Computed values

Q: What does r2SCAN+rVV10 with independent particles and HSE06's gap, at long wavelengths give for Cs4Sn3I2Br10 (space group C2/m) (gap: HSE06, wavelength: 1550, thickness: 500)?
A: The independent-particle refractive index in the long-wavelength limit is 2.83 and the static birefringence Δn (IPA) is 0.411.

Task: estimate the r2SCAN with independent particles and HSE06's gap, at long wavelengths result for K2PbNi2(CN)4 (space group Fmm2) (gap: HSE06, wavelength: 589, thickness: 500).
Answer: independent-particle refractive index in the long-wavelength limit 3.88 and static birefringence Δn (IPA) 2.929

Q: What does r2SCAN with independent particles and HSE06's gap, at long wavelengths give for Li2WO4 (space group Fd-3m) (gap: HSE06, wavelength: 589, thickness: 500)?
A: The independent-particle refractive index in the long-wavelength limit is 1.92 and the static birefringence Δn (IPA) is 0.000.
In the lab, Li2WO4 (R-3) shows a refractive index of 1.658 (powder, at 589 nm, in the basal plane, grain immersion).

Task: estimate the r2SCAN+U with independent particles and r2SCAN+U's gap, at long wavelengths result for LiMnVO4 (space group Cmcm) (gap: own, wavelength: 589, thickness: 500).
Answer: independent-particle refractive index in the long-wavelength limit 2.22 and static birefringence Δn (IPA) 0.092

Q: What does r2SCAN with independent particles and HSE06's gap, at long wavelengths give for barium lutetium niobium oxide (Ba2LuNbO6) (space group C2/m) (gap: HSE06, wavelength: 589, thickness: 500)?
A: The independent-particle refractive index in the long-wavelength limit is 2.08 and the static birefringence Δn (IPA) is 0.001.

Task: estimate the r2SCAN+U with independent particles and HSE06's gap, at long wavelengths result for ZrVF6 (space group Fm-3m) (gap: HSE06, wavelength: 589, thickness: 500).
Answer: independent-particle refractive index in the long-wavelength limit 1.52 and static birefringence Δn (IPA) 0.003

Task: estimate the PBE with independent particles and HSE06's gap, at long wavelengths result for B-type Dy2O3 (gap: HSE06, wavelength: 589, thickness: 500).
Answer: independent-particle refractive index in the long-wavelength limit 2.00 and static birefringence Δn (IPA) 0.040
In the lab, it shows a refractive index of 2.035 (B-type, at 589 nm, only one index listed).

Task: estimate the r2SCAN with independent particles and G0W0's gap, at long wavelengths result for GeP2 (space group Pbam) (gap: G0W0, wavelength: 589, thickness: 500).
Answer: independent-particle refractive index in the long-wavelength limit 2.96 and static birefringence Δn (IPA) 0.191

Task: estimate the r2SCAN with independent particles and HSE06's gap, at long wavelengths result for potassium copper hafnium sulfide (KCuHfS3) (space group Cmcm) (gap: HSE06, wavelength: 589, thickness: 500).
Answer: independent-particle refractive index in the long-wavelength limit 2.54 and static birefringence Δn (IPA) 0.359

Q: What does r2SCAN with independent particles and HSE06's gap, at long wavelengths give for Tl3BSe3 (space group P21/m) (gap: HSE06, wavelength: 589, thickness: 500)?
A: The independent-particle refractive index in the long-wavelength limit is 2.85 and the static birefringence Δn (IPA) is 0.320.

Task: estimate the r2SCAN+rVV10 with independent particles and G0W0's gap, at long wavelengths result for spinel ZnSc2S4 (gap: G0W0, wavelength: 480, thickness: 500).
Answer: independent-particle refractive index in the long-wavelength limit 2.47 and static birefringence Δn (IPA) 0.000

Task: estimate the r2SCAN+rVV10 with independent particles and HSE06's gap, at long wavelengths result for lead indium bromide (Pb2InBr5) (space group I4/mcm) (gap: HSE06, wavelength: 589, thickness: 500).
Answer: independent-particle refractive index in the long-wavelength limit 2.41 and static birefringence Δn (IPA) 0.057

Q: What does r2SCAN+rVV10 with independent particles and HSE06's gap, at long wavelengths give for thorium platinum antimonide (Th3Pt3Sb4) (space group I-43d) (gap: HSE06, wavelength: 589, thickness: 500)?
A: The independent-particle refractive index in the long-wavelength limit is 4.42 and the static birefringence Δn (IPA) is 0.000.

Task: estimate the r2SCAN with independent particles and HSE06's gap, at long wavelengths result for RbCd(CO3)F (space group P-6c2) (gap: HSE06, wavelength: 589, thickness: 500).
Answer: independent-particle refractive index in the long-wavelength limit 1.59 and static birefringence Δn (IPA) 0.109

Q: What does r2SCAN+rVV10 with independent particles and HSE06's gap, at long wavelengths give for CsTl4BrF4 (space group Cmmm) (gap: HSE06, wavelength: 589, thickness: 500)?
A: The independent-particle refractive index in the long-wavelength limit is 1.98 and the static birefringence Δn (IPA) is 0.041.

Task: estimate the r2SCAN+U with independent particles and r2SCAN+U's gap, at long wavelengths result for ScVCl2F4 (space group P1) (gap: own, wavelength: 589, thickness: 500).
Answer: independent-particle refractive index in the long-wavelength limit 1.82 and static birefringence Δn (IPA) 0.164

Task: estimate the r2SCAN+rVV10 with independent particles and r2SCAN+rVV10's gap, at long wavelengths result for tetragonal BiOI (gap: own, wavelength: 450, thickness: 500).
Answer: independent-particle refractive index in the long-wavelength limit 2.74 and static birefringence Δn (IPA) 0.248

Task: estimate the r2SCAN with independent particles and HSE06's gap, at long wavelengths result for LiLuOF2 (space group P21/c) (gap: HSE06, wavelength: 589, thickness: 500).
Answer: independent-particle refractive index in the long-wavelength limit 1.65 and static birefringence Δn (IPA) 0.042

Q: What does r2SCAN with independent particles and HSE06's gap, at long wavelengths give for Na4BaP2 (space group R-3m) (gap: HSE06, wavelength: 589, thickness: 500)?
A: The independent-particle refractive index in the long-wavelength limit is 2.64 and the static birefringence Δn (IPA) is 0.124.

Q: What does r2SCAN+U with independent particles and HSE06's gap, at long wavelengths give for manganese iron oxide (MnFeO2) (space group C2/m) (gap: HSE06, wavelength: 589, thickness: 500)?
A: The independent-particle refractive index in the long-wavelength limit is 2.16 and the static birefringence Δn (IPA) is 0.024.

Task: estimate the r2SCAN+U with independent particles and r2SCAN+U's gap, at long wavelengths result for sodium nickel iron oxide (Na2NiFeO4) (space group P-1) (gap: own, wavelength: 589, thickness: 500).
Answer: independent-particle refractive index in the long-wavelength limit 2.41 and static birefringence Δn (IPA) 0.559

Q: What does r2SCAN+rVV10 with independent particles and HSE06's gap, at long wavelengths give for NaLuS2 (space group R-3m) (gap: HSE06, wavelength: 450, thickness: 500)?
A: The independent-particle refractive index in the long-wavelength limit is 2.23 and the static birefringence Δn (IPA) is 0.111.

Q: What does r2SCAN+rVV10 with independent particles and HSE06's gap, at long wavelengths give for magnesium iridium hydride (Mg2IrH5) (space group Cmcm) (gap: HSE06, wavelength: 589, thickness: 500)?
A: The independent-particle refractive index in the long-wavelength limit is 2.43 and the static birefringence Δn (IPA) is 0.263.

Q: What does r2SCAN+rVV10 with independent particles and HSE06's gap, at long wavelengths give for CsVCl6 (space group R-3m) (gap: HSE06, wavelength: 577, thickness: 500)?
A: The independent-particle refractive index in the long-wavelength limit is 2.29 and the static birefringence Δn (IPA) is 0.053.